Computed values

* Ba2SnO4 (P4/mmm): r²SCAN volume 16.4 Å³/atom [measured: Ba2SnO4 (I4/mmm): volume 16.17 Å³/atom (diffraction)]
* MgZnAl₂GeTe₃ (Pc, monoclinic): HSE06 volume 29.3 Å³/atom
* CsIr2O6 (Fd-3m): r²SCAN volume 14.4 Å³/atom
* RbCu5Au4Ge4 (I4/mcm): PBEsol volume 16.5 Å³/atom
* CuVMo₃S₈ (Pnma, orthorhombic): r²SCAN volume 17.8 Å³/atom
* Cu3HfTa3O11 (C2/c): r2SCAN+U volume 11.9 Å³/atom
* La₃BiMgO₄ (I4mm, tetragonal): r²SCAN volume 18.7 Å³/atom
* MgZnTaN₃ (Cc, monoclinic): HSE06 volume 12.9 Å³/atom